crystal	space group	case	experiment	theory	remark	result
α-cristobalite SiO2(100)	-	thickness t = 7.5 Å	SiO2 (amorphous): mean surface energy = 0.259 J/m² (296 K, heat of solution)	LDA	doubtful: it includes the strain energy of another functional's geometry	γ_surf 0.53 J m-2
hexagonal CdSe(10-10)	-	thickness t = 11.2 Å	-	PBEsol	-	γ_surf 0.30 J m-2
CuYOS	R3m	(11-20) surface, 5.7 Å film	-	HSEsol	-	theoretical VBM–CBM gap 2.49 eV
copper aluminum oxide CuAl2O4	I41/amd	-	-	PBE	doubtful	D(E) averaged from about 0.4 eV below to about 0.4 eV above E_F 0.448 states/eV per atom; spin polarisation in the vicinity of the Fermi level -75.68 %
B31 NiSi(100)	-	thickness t = 13.0 Å	-	PBE	-	mean nearest-neighbour (NN) spacing 2.286 Å; film thickness (nucleus to nucleus) 12.09 Å; shortest nearest-neighbor distance 2.240 Å
rhombohedral rubidium cadmium arsenide (RbCd4As3)	R-3m, No. 166	substitutional K on the Rb site, 1 in 4	-	LAK	-	D(E) averaged from about 0.4 eV below to about 0.4 eV above E_F 0.029 states/eV per atom
InAlN2	P3m1	Si substituting for Al (site 1 of 2), 25% Si	-	PBEsol	-	a-axis length 3.300 Å; cell length c 10.89 Å; average of the 4 shortest interatomic distances from the doping site 1.908 Å; atomic volume change ΔΩ/Ω_0 -0.263 %
PtCuAl4 intermetallic	Cmme	-	-	PBEsol	-	D(E) averaged from about 0.4 eV below to about 0.4 eV above E_F 0.393 states/eV per atom
alpha-GeSe	Pnma	sheet, 2 layers	GeSe (Pnma): electron affinity = 4.27 eV (ionisation energy less the band gap)	HSE06	-	electron affinity 3.40 eV
lead magnesium bromide PbMg2Br6	Cm	-	-	PBE+D3(BJ)	-	a-axis length 6.850 Å; length of lattice vector b 3.957 Å; cell length c 19.39 Å; calculated density 4.678 g/cc; mean nearest-neighbour (NN) spacing 2.806 Å; average distance from Br to its 3 nearest neighbors 2.807 Å
Hf2CO	R-3m	point defect O_i^0, pure-element reservoirs, 28-atom supercell	-	r2SCAN	doubtful	E_form -3.83 eV
hafnium titanium carbide Hf2TiC3	Immm	(001) surface, thickness t = 4.8 Å	-	PBE	doubtful: it includes the strain energy of another functional's geometry	γ_surf 3.70 J m-2
Zn6SeS2Te3	P31m	-	-	PBE	-	directionally averaged hole effective mass (harmonic mean) 0.214 m0; G_VRH 24.73 GPa; Young's modulus (Voigt–Reuss–Hill average) 63.84 GPa; largest normal-mode wavenumber at the simulation cell's Brillouin-zone center 282.0 cm⁻¹; mixing energy relative to Zn2SeTe and Zn2STe in the P3m1 structure -1.203 meV/atom
α-Al2S3	P61	neutral S vacancy (site 2 of 3), 30-atom cell, Al-rich	-	SevenNet-0+D3(BJ) (machine-learned potential)	-	E_form 1.59 eV
TiNiAl4 intermetallic	Amm2	-	-	PET-OMat-S (machine-learned potential)	without LO-TO splitting	ω_max(Γ) 369 cm⁻¹
hafnium molybdenum nitride HfMoN2	P-6m2	(11-20) surface, thickness t = 6.0 Å	-	PBEsol	-	mean nearest-neighbour (NN) spacing 2.065 Å; film thickness (nucleus to nucleus) 4.525 Å; shortest nearest-neighbor distance 1.999 Å
zirconium tungsten titanium carbide Zr3WTiC5	R3m	point defect V_C^0 (site 5 of 5), pure-element reservoirs, 30-atom supercell	-	r2SCAN	doubtful: the cells may differ in a second way, such as a distortion that only some of them made, so their differences needn't come from the stated change	E_form -0.22 eV
InGaAl2N4	I-4	(100) surface, 6.8 Å film	-	r²SCAN+D3(BJ)-ATM	-	theoretical min. direct gap 0.694 eV
W3Mo2 intermetallic	C2/m	(100) surface, thickness t = 6.5 Å	-	r2SCAN	-	D(E) averaged from about 0.2 eV below to about 0.2 eV above E_F 0.913 states/eV per atom
Ti3NbSi8	Cm	Mn substituting for Ti (site 1 of 2), 1 in 6	-	PBE	-	D(E) averaged from about 0.4 eV below to about 0.4 eV above E_F 0.387 states/eV per atom; spin polarisation in the vicinity of the Fermi level -2.37 %; total magnetic moment per cell 2.162 Bohr magnetons; maximum local spin moment 1.926 Bohr magnetons
wurtzite CdS	P63mc	Li substituting for Cd, 1 in 18	-	PBEsol	-	a-axis length 4.100 Å; cell length c 6.689 Å; average of the 4 shortest interatomic distances from the doping site 2.411 Å; atomic volume change ΔΩ/Ω_0 -1.310 %
SnMg2GeO6	R3	-	-	TASK	-	theoretical VBM–CBM gap 4.07 eV
GaBP2	R3m	-	-	LDA	-	atomic volume 15.3 Å³ per atom
θ-TaN	P-6m2	point defect V_Ta^0, 36-atom simulation cell, Ta-rich chemical potentials	-	MACE-MPA-0 (machine-learned potential)	-	E_form 2.00 eV